DFT results

KTaO3 (potassium tantalum oxide) (Cmmm, No. 65) by RS-DDH => computed smallest direct gap 4.791 eV [experimental value: KTaO3 (Pm-3m): smallest direct gap = 4.15 eV (295 K, spectroscopic ellipsometry)]